Calculated properties

Within r2SCAN meta-GGA, the (100) surface of Sr2CuCrO3S (P4/nmm, no. 129) (slab thickness = 5.8 Å) is found to have a largest spin moment on one atom of 2.468 μB.
La on the Ba site (LaBa) (10-fold site) in BaS3 (barium sulfide) (P21212, no. 18) (site fraction 1/8) was studied in r2SCAN meta-GGA, where its largest spin moment on one atom equals 0.076 μB.
orthorhombic La2CoO4 was studied in HSE03, where its largest spin moment on one atom equals 2.617 μB. When it is measured, the ordered moment is 2.9 μB (for Co).
Within DFT (PBEsol), the (010) surface of Ca2MnO4 (calcium manganese oxide) (Pbam, no. 55) (slab thickness = 4.6 Å) is found to have a largest spin moment on one atom of 2.554 μB.
Within DFT-LDA, Rb2LiCrI6 (rubidium lithium chromium iodide) (P-3m1, no. 164) is found to have a largest spin moment on one atom of 2.830 μB, a hole mass (harmonic mean over directions) of 0.702 m_e, an elastic constant C11 of 38.77 GPa, an elastic constant C12 of 14.05 GPa, an elastic constant C13 of 4.55 GPa and an elastic constant C33 of 22.67 GPa.
Within HSE06 hybrid DFT, Fr2VBr6 (francium vanadium bromide) (Fm-3m, no. 225) is found to have a largest spin moment on one atom of 1.108 μB.
alpha-K3NiO2 was studied in vdW-DF-C09, where its largest spin moment on one atom equals 0.737 μB.
Within SCAN, TiAlO3 (Pnma) is found to have a largest spin moment on one atom of 0.922 μB.
YMo2W2Cu3O12 (C2/m, no. 12) was studied in DFT (PBEsol) (remark: doubtful: differences from other cells or methods may come from unequal k-meshes, smearings or other settings), where its largest spin moment on one atom equals 0.264 μB.
Within PBEsol+U, K3CrO8 (potassium chromium oxide) (I-42m, no. 121) is found to have a largest spin moment on one atom of 1.372 μB.
Within r2SCAN meta-GGA, NiSb2O6 (P42/mnm) is found to have a largest spin moment on one atom of 1.700 μB. Experiment gives it an ordered moment of 1.6 μB (for Ni, 1.5 K, neutron powder diffraction).
The (001) surface of CoI2O6 (P21, no. 4) (slab thickness = 9.3 Å) was studied in HSE12, where its largest spin moment on one atom equals 2.705 μB.
SrV2O5 (strontium vanadium oxide) (P21/m, no. 11) was studied in TASK, where its largest spin moment on one atom equals 1.097 μB.
The (11-20) surface of RbCrSe2 (rubidium chromium selenide) (R3m, no. 160) (slab thickness = 5.7 Å) was studied in r2SCAN meta-GGA (remark: doubtful: the cell's symmetry or starting geometry may have kept it from a lower structure), where its largest spin moment on one atom equals 3.334 μB.
The (001) surface of FeTi2O5 (Cmcm) (15.0 Å film) was studied in HLE16, where its largest spin moment on one atom equals 3.694 μB.
Within r2SCAN meta-GGA, Gd2SCl4 (C2/c, no. 15) is found to have a largest spin moment on one atom of 6.997 μB.